| compound | symmetry | system | theory | remark | result | expt. |
|---|---|---|---|---|---|---|
| Heusler TiNi2Ga | Fm-3m | - | DFT-r2SCAN | - | electronic density of states near the Fermi level (within about 0.2 eV) 0.795 states/eV per atom; avg. Fermi velocity v_F 2.904 10⁵ m/s; direction-averaged Drude plasma frequency 3.989 eV; orientationally averaged ρλ figure of merit 9.747 10⁻¹⁶ Ω m² | - |
| MoV2S6 | R-3 | on the lattice of MoSn2S6 | DFT-HSE06 | - | electronic density of states near the Fermi level (within about 0.2 eV) 0.502 states/eV per atom; spin polarisation of the electronic states near the Fermi level 99.19 %; maximum spin magnetic moment on a single atom 1.740 Bohr magnetons | - |
| Sc3ZrCu2 | P4/mmm | -2.4% biaxial strain in the (001) plane | DFT-r2SCAN | - | electronic density of states near the Fermi level (within about 0.2 eV) 0.851 states/eV per atom; E_strained − E_unstrained 10.42 meV atom⁻¹; avg. in-plane stress (+ = tension) -3.529 GPa | - |
| bct indium | - | uniaxial strain ∥ [001]: -1% | BLYP | - | electronic density of states near the Fermi level (within about 0.2 eV) 0.550 states/eV per atom; avg. Fermi velocity v_F 11.79 10⁵ m/s; direction-averaged Drude plasma frequency 8.605 eV; in-plane Drude plasma frequency 8.579 eV; c-axis unscreened plasma energy 8.657 eV; orientationally averaged ρλ figure of merit 8.690 10⁻¹⁶ Ω m² | unstrained In (I4/mmm): plasma energy 10.9 eV (unrestricted Drude plus two-Lorentz fit) |
| tetragonal TiAu4 | I4/m | +1.6% equibiaxial strain in (110) | DFT-r2SCAN | doubtful: the average over energy may be far from the value at the Fermi level itself, and can even change the other way | electronic density of states near the Fermi level (within about 0.2 eV) 0.646 states/eV per atom | - |
| BaZnAl3 | I4mm | - | DFT-HSE06 | - | electronic density of states near the Fermi level (within about 0.2 eV) 0.245 states/eV per atom; Hill shear modulus 43.00 GPa; VRH Young's modulus 101.7 GPa; elastic stiffness coefficient c11 103.4 GPa; elastic stiffness coefficient c12 15.07 GPa; elastic stiffness coefficient c13 38.24 GPa | - |
| delta′-niobium nitride | P6_3/mmc | uniaxial strain ∥ [0001]: -0.8% | DFT-PBEsol | - | electronic density of states near the Fermi level (within about 0.2 eV) 0.208 states/eV per atom; avg. Fermi velocity v_F 4.878 10⁵ m/s; direction-averaged Drude plasma frequency 3.610 eV; in-plane Drude plasma frequency 3.372 eV; c-axis unscreened plasma energy 4.042 eV; orientationally averaged ρλ figure of merit 19.67 10⁻¹⁶ Ω m² | NbN (Fm-3m): plasma energy 8.89 eV (film, Drude-Lorentz fit to a published dielectric function), plasma energy 7.17 eV (film, 295 K, Drude-Lorentz fit to published optical spectra) |
| tetragonal SrMgLaIn | P4mm | - | optB88-vdW | - | electronic density of states near the Fermi level (within about 0.2 eV) 0.841 states/eV per atom; avg. Fermi velocity v_F 2.826 10⁵ m/s | - |
| tetragonal CaNiAlSi2 | I-4m2 | - | DFT-PBEsol | - | electronic density of states near the Fermi level (within about 0.2 eV) 0.243 states/eV per atom; Hill shear modulus 65.00 GPa; VRH Young's modulus 160.8 GPa; elastic stiffness coefficient c11 173.8 GPa; elastic stiffness coefficient c12 51.36 GPa; elastic stiffness coefficient c13 62.69 GPa | - |
| tetragonal Hf4CoAl | I422 | - | mBEEF | - | electronic density of states near the Fermi level (within about 0.2 eV) 0.946 states/eV per atom | - |
| tetragonal TiGa2Al | I-4m2 | lattice fixed to that of ZrGa2Al | SCAN | - | electronic density of states near the Fermi level (within about 0.2 eV) 0.372 states/eV per atom; avg. Fermi velocity v_F 5.679 10⁵ m/s | - |
| orthorhombic MoAl | Cmcm | - | DFT-HSE06 | - | electronic density of states near the Fermi level (within about 0.2 eV) 0.570 states/eV per atom; avg. Fermi velocity v_F 4.191 10⁵ m/s | - |
| SrCaPt3Zn | R3m | +1.5% uniaxial strain along [1-100], other dimensions held | DFT-HSE06 | - | electronic density of states near the Fermi level (within about 0.2 eV) 0.247 states/eV per atom; E_strained − E_unstrained 2.588 meV atom⁻¹; uniaxial stress σ (positive in tension) 2.743 GPa | - |
| tetragonal TmAgSe2 | P-42_1m | - | DFT-PBEsol | - | electronic density of states near the Fermi level (within about 0.2 eV) 2.032 states/eV per atom; spin polarisation of the electronic states near the Fermi level -78.74 %; maximum spin magnetic moment on a single atom 1.544 Bohr magnetons | - |
| orthorhombic Fe3PtCo2 | Cmmm | - | DFT (LDA) | - | electronic density of states near the Fermi level (within about 0.2 eV) 1.408 states/eV per atom; spin polarisation of the electronic states near the Fermi level -10.69 %; maximum spin magnetic moment on a single atom 2.414 Bohr magnetons | - |
| orthorhombic SrNiGeZn2 | Cmcm | - | DFT-PBEsol | doubtful | electronic density of states near the Fermi level (within about 0.2 eV) 0.459 states/eV per atom | - |
| Pt2B | P63/mmc | +1.12% shear strain between [0001] and [11-20] | vdW-DF3-opt2 | - | electronic density of states near the Fermi level (within about 0.2 eV) 0.575 states/eV per atom; E_strained − E_unstrained -0.068 meV atom⁻¹; shear component of the stress tensor -0.068 GPa | - |
| tetragonal Al3ZnIn2 | P4/mmm | - | DFT-HSE06 | doubtful | electronic density of states near the Fermi level (within about 0.2 eV) 0.369 states/eV per atom | - |
| cubic Y6Al2C | Fm-3m | lattice fixed to that of Y6Al2O | DFT (LDA) | doubtful: the average over energy may be far from the value at the Fermi level itself, and can even change the other way | electronic density of states near the Fermi level (within about 0.2 eV) 0.658 states/eV per atom | - |
| tetragonal Ta2CrRu | P4/mmm | - | DFT-PBEsol | - | electronic density of states near the Fermi level (within about 0.2 eV) 0.392 states/eV per atom; avg. Fermi velocity v_F 3.624 10⁵ m/s; Hill shear modulus 105.3 GPa; VRH Young's modulus 278.6 GPa; elastic stiffness coefficient c11 457.3 GPa; elastic stiffness coefficient c12 165.2 GPa | - |
| orthorhombic TaIr | Pnma | - | WC | - | electronic density of states near the Fermi level (within about 0.2 eV) 0.469 states/eV per atom | - |
| Mo3Au2 | I4/mmm | - | DFT-PBEsol | - | electronic density of states near the Fermi level (within about 0.2 eV) 0.833 states/eV per atom; Hill shear modulus 62.26 GPa; VRH Young's modulus 170.2 GPa; elastic stiffness coefficient c11 236.3 GPa; elastic stiffness coefficient c12 190.1 GPa; elastic stiffness coefficient c13 195.5 GPa | - |
| ZrNi5 | Cmmm | - | DFT (LDA) | - | electronic density of states near the Fermi level (within about 0.2 eV) 0.929 states/eV per atom | - |
| SnGeSi | P3m1 | - | DFT (LDA) | - | electronic density of states near the Fermi level (within about 0.2 eV) 0.026 states/eV per atom | - |